compound, symmetry, case, experimental value, functional, remark, calculated smallest direct gap [eV]
SnTeO₄, No. 65, -, -, DFT-PBE, -, 1.806
AlB₅P₆, No. 187, -, -, DFT-r2SCAN, doubtful: the gap is so narrow that the bands may be crossed or inverted, 0.114
BN, No. 194, -, "BN (hexagonal (layered), P63/mmc): smallest direct gap = 6.42 eV (film, 300 K, photocurrent excitation spectroscopy)", GW (G0W0 from PBEsol), -, 5.268
K₂Hg₃Si₂S₈, No. 5, -, -, DFT-PBEsol, -, 2.059
Bi3SbSeTe5, Pm, -1.6% uniaxial strain along [100], -, PBE0@PBE, -, 1.045
WMoTe₄, No. 187, -, -, optB88-vdW, -, 0.816
cubic perovskite PbZrO₃, -, -, -, HSEsol, -, 3.370
CdMgCl4, I-4, -, -, HSE06@PBE, -, 5.458
AuCu₅I₆, No. 156, -1% biaxial strain in the (11-20) plane, -, GFN1-xTB (tight binding), -, 1.932
Ba3ZrTi2O9, Pmm2, +3.38% shear strain between [010] and [100], -, rev-vdW-DF2, doubtful: the cell may not be fully relaxed, 2.448
Ba₃Sn₂O₇, No. 139, -, -, AM05, -, 1.826
Sn₂Ge₃Si₃, No. 156, -, -, HSEsol, -, 0.158
wurtzite GaN, P63mc, -, "band gap = 3.45 eV (298 K, direct)", DFT-PBE, -, 1.947
PHF2, P212121, -, -, HSE06@PBE, -, 4.272
Ba₂HfPbO₆, No. 123, -, -, PW91, -, 1.704
Hf₃Si₃N₈, No. 5, -, -, GLLB-SC, -, 3.677
Ga₃AlPAs₃, No. 6, -, -, DFT-PBEsol, -, 1.003
Si₂GeO₆, No. 5, +1.6% biaxial strain in the (001) plane, -, vdW-DF-C09, -, 4.486
TaP₂VO₁₀, No. 38, -, -, DFT-r2SCAN, -, 2.262
In₂SnSiO₇, No. 8, -, -, HSE06@PBE, -, 3.768
La2Y2Lu2O9, P3m1, +1.2% uniaxial strain along [0001], -, HSEsol, -, 5.253
Ga₂TeSe, No. 156, at 4 GPa, "GaTe0.5Se0.5 (alloy, monoclinic, C2/m): band gap = 1.8 eV (nanostructure, photoluminescence)", PBE+D3(BJ), -, 0.312
SnSiO₄, No. 65, +0.5% uniaxial strain along [100], -, DFT-r2SCAN, -, 2.937
Rb₃K₃Au₂O₂, No. 115, +2.4% uniaxial strain along [110], -, PBE0@PBE, -, 2.288
Sc2InAlN4, P4/mmm, on the lattice of Sc2GaAlN4, -, GW (G0W0 from PBE), -, 1.731
SiS₂, No. 180, -, -, HSE06@PBE, -, 3.135
MoSeTe, No. 187, -, -, PBE+D3(BJ), -, 0.682
rock-salt ZnO, No. 225, -, ZnO (P63mc): band gap = 3.37 eV (300 K), DFT-HSE06, -, 3.731
CdZn4S5, R3m, -, "CdZn4S5 (alloy, F-43m): band gap = 3.25 eV (film, 190 nm, optical absorption)", mBJ, -, 3.094
Mg₂Zn₃Cd₃O₈, No. 6, -, -, DFT-HSE06, -, 2.078
LiLaMo₂O₈, No. 82, at 4 GPa, -, HSE06@PBE, -, 5.268
SnO₂, No. 180, on the lattice of TiO2, "unstrained SnO2 (tetragonal, P42/mnm): band gap = 3.6 eV", DFT-PBE, -, 2.268